First-principles data

Crystal	Space group	System	Theory	Remark	Result	experiment
zincblende gallium phosphide	F-43m	at 4 gigapascals	GGA-PBE	-	average electronic part of the relative permittivity 10.25	GaP (F-43m) at ambient pressure: electronic permittivity 9.04 (300 K)
KLaTi2O6	Amm2	under +2.25% shear between [100] and [001]	GGA-PBE	-	computed band gap 2.13 eV	-
ScBi2GaO6	R3	-	MACE-MPA-0 (machine-learned potential)	-	mean atomic volume 13.5 Å³ per atom	-
WReS4	-	sheet, -1% uniaxial strain in its plane, at right angles to a shortest lattice vector	PBE+rVV10L	-	work function φ 4.30 eV	-
Cd2Hg3ZnTe6	P3m1	ordered P3m1 structure with 30% unlike-atom pairs	PET-OMAD-S (machine-learned potential)	-	formation energy from the elements -0.25 eV per atom	-
Li6CdZn	R-3m	-	GGA-PBE	-	mean density of states in a window of roughly ±0.2 eV centred on EF 0.449 states/eV per atom	-
NbSi2C2Sn	Imm2	at 3 GPa	GGA-PBEsol	-	mean atomic volume 14.3 Å³ per atom	-
Ti2TaWCo8	R3m	+2% biaxial strain in the (0001) plane	GGA-PBE	-	mean density of states in a window of roughly ±0.4 eV centred on EF 1.565 states/eV per atom; spin polarization around the Fermi energy -13.62 %; largest atomic spin magnetic moment 0.778 μ_B; average in-plane stress (tensile positive) 7.814 GPa	-
Al3AsSb2	P3m1	-	WC	-	computed min. direct gap 0.368 eV	-
TiSi3C4	P3m1	-	GGA-PBE	-	lowest zone-center optical phonon frequency (negative if imaginary) 111.2 cm-1	-
SrSc2HfO6	P4/mmm	-	mBJ	-	electron effective mass 0.86 m_0	-
w-boron nitride	P6_3mc	uniaxial [1-100] strain of -2.4%	GFN1-xTB (tight binding)	-	electron effective mass 0.94 m_0	-
γ-titanium monohydride	P4_2/mmc	(001)-plane biaxial strain: +1.2%	WC	without LO-TO splitting	highest Γ-point phonon frequency 1446 cm-1	-
6H-SiC	P63mc	+3.6% shear strain between [11-20] and [0001]	GLLB-SC	-	computed min. direct gap 4.323 eV	unstrained SiC (cubic, F-43m): smallest direct gap 6.0 eV (300 K)
SnAsF	F-43m	at 1.5 gigapascals	GGA-PBE	-	lattice parameter along the a axis 6.187 angstrom; calculated density 5.962 g/cm^3; average distance from each atom to its closest neighbor 2.679 angstrom; shortest bond length from As to its first coordination sphere 2.679 angstrom; distance from arsenic to the furthest atom in its first coordination sphere 2.679 angstrom; relative change in volume ΔV/V0 -2.017 %	-
H2NiO2	P-3m1	-	r2SCAN+rVV10	-	mean atomic volume 7.4 Å³ per atom	volume 7.80 Å³/atom (293 K, diffraction)
L10 CoNi	-	at 10 gigapascals	r2SCAN meta-GGA	-	lowest zone-center optical phonon frequency (negative if imaginary) 209.1 cm-1	-
WMoN2	Imm2	(010)-plane biaxial strain: +1.6%	MS2	-	computed band gap 0.00 eV	-
AlB3P4	P-43m	uniaxial [111] strain of +1%	GFN1-xTB (tight binding)	-	total energy per atom referenced to zero strain 0.940 meV atom⁻¹; applied uniaxial stress (σ > 0 for tension) 2.100 GPa	-
Cd3InScO6	R3m	-	SevenNet-l3i5 (machine-learned potential)	-	formation energy from the elements -1.63 eV per atom	-
Sr2HfRuO6	I4/m	-	RPBE	without LO-TO splitting	highest Γ-point phonon frequency 772 cm-1	-
Al2SbPO8	P222	-	DFT-LDA	doubtful: it includes the strain energy of another functional's geometry	formation energy from the elements -2.04 eV per atom	-
fluorite-type nickel disilicide	-	(110)-plane biaxial strain: -1.6%	DFT-LDA	-	mean atomic volume 12.6 Å³ per atom	unstrained NiSi2 (Fm-3m): volume 13.17 Å³/atom (diffraction)
HZO	R-3m	at 1.5 gigapascals	SCAN	-	electron effective mass 0.92 m_0	-